Formula; Symmetry; Case; Method; Remark; Result; experimental value
LiPVO4; Cmcm; -; PBE+U; -; net magnetic moment 0.0 μB/atom; -
Cd3HgSTe3; Pm; +1% biaxial strain in the (100) plane; PET-OMAD-S (machine-learned potential); -; volume 32 Å³/atom; -
silver(I) sulfide (Ag2S); Fm-3m; -; PBE+D3(BJ); doubtful; lowest optical phonon at the zone centre (negative if imaginary) 44.58 cm⁻¹; -
ordered Mg0.4Hg0.6Se; Imm2; -; SevenNet-l3i5 (machine-learned potential); without LO-TO splitting; highest zone-center phonon frequency 262 cm-1; -
CuLi2F3; Immm; pressure: 4.5 GPa; GGA-PBEsol; -; volume 9 Å³/atom; -
Sn2AsI; Pmc21; -2.4% uniaxial strain along [001]; rev-vdW-DF2; -; "density of states within about 0.2 eV of the Fermi level 0.215 states/eV per atom; energy relative to the unstrained cell 1.711 meV/atom; uniaxial stress, positive in tension -0.725 GPa"; -
ZrTaCSi; R3m; with the lattice vectors of TiTaCSi; r²SCAN; -; "density of states within about 0.2 eV of the Fermi level 0.498 states/eV per atom; mean Fermi velocity 5.257 10⁵ m/s"; -
FeCo2Ni; C2/m; -; EAM (force field); -; bulk modulus 167 GPa; -
Be3MnAu3Hg; R3; -; r²SCAN; -; "density of states within about 0.4 eV of the Fermi level 0.249 states/eV per atom; largest spin moment on one atom 3.966 μB"; -
KNa2AuO2; I4mm; -; PBEsol+D4; without LO-TO splitting; highest zone-center phonon frequency 590 cm-1; -
AlB3N2P2; -; sheet, +3% biaxial strain in its plane; GGA-PBE; doubtful; electron affinity 3.6 eV; -
BiCuSeO; P4/nmm; pressure: 7.5 GPa; r²SCAN; -; computed smallest direct gap 1.003 eV; -
Li2ZrMoO4; P-6m2; +3% biaxial strain parallel to (0001); rVV10; -; computed band gap 0.0 eV; -
hafnium mononitride (HfN); P63/mmc; optimized from the NiAs prototype; GGA-PBEsol; -; "density 13.57 g/cm³; mean distance to the nearest neighbour 2.280 Å; lattice constant a 3.116 Å; lattice constant c 5.602 Å; shortest distance from Hf to another atom 2.280 Å"; HfN (Fm-3m): density 13.8 g/cm³
tantalum(V) oxide (Ta2O5); Cmmm; +1.6% strain applied along the [100] axis; r²SCAN; -; volume 14 Å³/atom; unstrained Ta2O5 (Pmmm): volume 12.73 Å³/atom (diffraction)
Pt3SSe5; -; sheet; GGA-PBE; doubtful; ionization energy 5.6 eV; -
Os2CdZn4Ga; R-3m; pressure: 4 GPa; GGA-PBE; -; change in volume -2.673 %; -
GaNO4; P3221; on the lattice of AlNO4; HSE06@PBE; -; computed band gap 5.8 eV; -
Co3Ag; Pmmm; -3% biaxial strain in the (001) plane; PET-OMat-S (machine-learned potential); -; volume 13 Å³/atom; -
ferroelectric orthorhombic hafnium dioxide; -; -; GGA-PBE; -; hole mass (harmonic mean over directions) 1.892 m_e; -
tantalum monocarbide (TaC); P3m1; -; PET-OMAD-S (machine-learned potential); -; formation energy -0.1 eV/atom; TaC (cubic face-centered, Fm-3m): formation enthalpy -34 kcal/mol
Pb5CdTe6; C2/m; -; GFN1-xTB (tight binding); -; volume 30 Å³/atom; -
TiNbRu4RhAl3; Amm2; -; PET-OMat-S (machine-learned potential); without LO-TO splitting; highest zone-center phonon frequency 331 cm-1; -
CoPtAl6; P-6m2; -; RPBE; -; volume 15 Å³/atom; -